DFT (PBEsol) gives rhombohedral Ba$_{4}$N$_{2}$HI in R$\bar{3}$m (remark: doubtful) a mean high-frequency relative permittivity of 6.639 and a static refractive index n(0) averaged over directions of 2.577.
DFT (PBEsol) predicts that rhombohedral Li$_{2}$CuRh$_{3}$S$_{6}$ in R$\bar{3}$ (remark: doubtful) has a mean high-frequency relative permittivity of 23.20 and a static refractive index n(0) averaged over directions of 4.817.
r2SCAN meta-GGA predicts that monoclinic ordered In$_{0.25}$Ga$_{0.25}$Al$_{0.5}$Sb in Cm (remark: doubtful) has a mean high-frequency relative permittivity of 12.43 and a static refractive index n(0) averaged over directions of 3.525.
DFT (PBEsol) gives Sr2LaNbO6 in C2/m a mean high-frequency relative permittivity of 4.714 and a static refractive index n(0) averaged over directions of 2.171.
r2SCAN meta-GGA gives Na2CdI4 in Cmmm a mean high-frequency relative permittivity of 3.572 and a static refractive index n(0) averaged over directions of 1.890.
r2SCAN meta-GGA gives tetragonal ordered Cs$_{0.5}$Na$_{0.5}$MgSb$_{0.25}$As$_{0.75}$ in I4mm a mean high-frequency relative permittivity of 6.230 and a static refractive index n(0) averaged over directions of 2.496.
DFT (PBEsol) gives Sn2SeS3 in R-3m (+1.2% biaxial strain in the (0001) plane) (remark: doubtful) a mean high-frequency relative permittivity of 7.973 and a static refractive index n(0) averaged over directions of 2.824.
PBEsol+D3(BJ) gives CsCdSbCl6 in P312 a mean high-frequency relative permittivity of 3.053, a static refractive index n(0) averaged over directions of 1.747 and an optical birefringence (extraordinary minus ordinary) of -0.179.
r2SCAN+D3(BJ)-ATM gives monoclinic Ba$_{3}$MoO$_{6}$ in C2/m ((001) biaxial strain, ε = +1.5%) a mean high-frequency relative permittivity of 4.453 and a static refractive index n(0) averaged over directions of 2.110.
PBEsol+D4 predicts that tetragonal ordered Mg$_{0.5}$Cd$_{0.5}$S in P$\bar{4}$m2 has a mean high-frequency relative permittivity of 5.064, a static refractive index n(0) averaged over directions of 2.250 and an optical birefringence (extraordinary minus ordinary) of -0.018.
r2SCAN meta-GGA predicts that LiIBr2 in P63/mmc, #194 (ε_[1-100] = +1%, uniaxial) (remark: doubtful) has a mean high-frequency relative permittivity of 4.412 and a static refractive index n(0) averaged over directions of 2.101.
GAM gives low-cristobalite AlPO$_{4}$ in C222$_{1}$ a mean high-frequency relative permittivity of 2.171 and a static refractive index n(0) averaged over directions of 1.474. Experiment gives AlPO4 (P3221) an electronic permittivity of 2.32 (in the basal plane, optical value quoted from Weber's handbook). Experiment gives AlPO4 (berlinite, P3121) a refractive index of 1.524 (mean of ordinary and extraordinary indices, wavelength not clearly stated).
LDA+U predicts that monoclinic Sr$_{4}$TiSnO$_{8}$ in C2/m has a mean high-frequency relative permittivity of 4.310 and a static refractive index n(0) averaged over directions of 2.076.
r2SCAN+D3(BJ) predicts that monoclinic GeO$_{2}$ in Cc has a mean high-frequency relative permittivity of 2.612 and a static refractive index n(0) averaged over directions of 1.616. Measurements on GeO2 (P42/mnm) find an electronic permittivity of 4.1 (in the basal plane). Measurements on GeO2 (quartz, P3121) find a refractive index of 1.735.
GAM predicts that monoclinic CsAlTe$_{2}$ in C2/c has a mean high-frequency relative permittivity of 4.719 and a static refractive index n(0) averaged over directions of 2.172.
DFT (PBEsol) predicts that trigonal KIrSe$_{2}$ in P$\bar{3}$m1 (remark: doubtful) has a mean high-frequency relative permittivity of 10.41 and a static refractive index n(0) averaged over directions of 3.227.